DFT results

r2SCAN with independent particles and HSE06's gap, where absorption reaches 1 per μm gives SnK$_2$P$_2$ (space group Ibam, No. 72) (gap: HSE06, wavelength: 589, thickness: 500) (remark: by direct transitions alone, 0.32 eV above the indirect gap) an E(α = 1 μm⁻¹) of 2.41 eV.
DFT-r2SCAN predicts that HgK$_2$P$_2$O$_7$ (space group C2/c, No. 15) has a formation energy from the elements of -2.1 eV per atom.
a learned potential, quasi-harmonic to first order, on a structure that the potential relaxed and DFT didn't gives NiCa$_4$O$_6$ (space group R-3c, No. 167) an average linear thermal expansion coefficient at 300 K (machine-learning potential) of 11.6 ×10⁻⁶ K⁻¹, a linear thermal expansivity α averaged over 300–1000 K with a machine-learned force field of 13.3 ×10⁻⁶ K⁻¹, a mean Grüneisen constant at 300 K using a machine-learned force field of 1.53, a (∂P/∂T)_V at 300 K from a machine-learned interatomic potential of 4.16 MPa/K, a linear thermal expansion coefficient along the a axis at 300 K from a machine-learning potential of 12.8 ×10⁻⁶ K⁻¹ and a b-axis CTE at 300 K (ML potential) of 12.8 ×10⁻⁶ K⁻¹.
DFT-r2SCAN predicts that TaSmRa$_2$O$_6$ (space group Fm-3m, No. 225) has a cell volume per atom of 16 Å^3/atom.
r2SCAN+rVV10 gives K$_3$P$_4$F$_3$ (space group P2/m, No. 10) a cell volume per atom of 18 Å^3/atom.
DFT-r2SCAN predicts that cadmium cyanamide (space group R-3m, No. 166) has a formation energy from the elements of 0.0 eV per atom.
r2SCAN+rVV10 predicts that PdK$_2$H$_3$ (space group Cmcm, No. 63) has a cell volume per atom of 17 Å^3/atom.
Boltzmann equation in PET-MAD, on a structure that the potential relaxed and DFT didn't gives barium orthotitanate (space group P2$_1$/c, No. 14) (temperature: 300) a relative coherence contribution to the lattice thermal conductivity at 300 K (BTE, machine-learned potential) of 33 %, a relative contribution of four-phonon processes to the scattering of heat-carrying modes at 300 K, from the Boltzmann transport equation with a machine-learned potential of 11 % and a thermal-conductivity-weighted median phonon mean free path at 300 K from the BTE with a machine-learning interatomic potential of 8.2 nm.
DFT-HSE06 predicts that ThLiCsSe$_3$ (space group Cmcm, No. 63) has a calculated direct gap E$_g$^dir of 3.20 eV.
DFT-PBEsol predicts that Na2Sr2Hg (space group P4/mmm) has a magnetic moment per atom of 0.0 μB/atom.
DFT-r2SCAN gives ordered PbBr$_{0.5}$Cl$_{1.5}$ (space group P-4m2, No. 115) a magnetic moment per atom of 0.0 μB/atom.
r2SCAN+rVV10 predicts that K5Te3 (space group I4/m) has a density ρ of 3.25 g/cm^3, a formation energy ΔE$_{cp}$ relative to the most competing phases of -20 meV atom⁻¹ and an E$_{coh}$ of 2.69 eV per atom.
DFT-HSE06 gives CsSbO$_2$ (space group C2/c, No. 15) a magnetic moment per atom of 0.0 μB/atom.
r2SCAN+rVV10 gives Cu$_2$Pb$_2$Te$_3$ (space group Pnma, No. 62) a cell volume per atom of 29 Å^3/atom.
r2SCAN+rVV10 gives ordered Ge$_{0.75}$Si$_{0.25}$ (space group P3m1, No. 156) a formation energy from the elements of 0.0 eV per atom.
DFT-r2SCAN gives PbTlLi$_2$ (space group Fm-3m, No. 225) a cell volume per atom of 21 Å^3/atom.
As measured, LaAlO3 (Pm-3m) has a volume of 11.08 Å³/atom (diffraction). DFT-r2SCAN predicts that lanthanum aluminate (space group I4/mcm, No. 140) has a cell volume per atom of 11 Å^3/atom.
r2SCAN+rVV10 predicts that magnesium selenite (space group Pnma, No. 62) has a magnetic moment per atom of 0.0 μB/atom.
DFT-PBEsol gives Pd$_2$SrSi$_2$ (space group I4/mmm, No. 139) a formation energy from the elements of -0.8 eV per atom.
DFT-PBEsol gives TcPoS (space group F-43m, No. 216) an electron-phonon resistivity at 300 K of 28 μΩ cm.
DFT-r2SCAN gives CsPb(CO3)F (space group P-6m2) a calculated direct gap E$_g$^dir of 4.29 eV.
GW (G0W0 from r2SCAN) predicts that Na3Sc(BO3)2 (space group P21/c) has a calculated VBM–CBM gap of 6.7 eV.
DFT-r2SCAN predicts that Na2HgF4 (space group Pnma) (remark: without LO-TO splitting) has a highest-frequency Γ mode without LO–TO splitting of 404 cm^-1.
DFT-HSE06 gives AuOBr (space group C2/c, No. 15) a calculated VBM–CBM gap of 0.9 eV.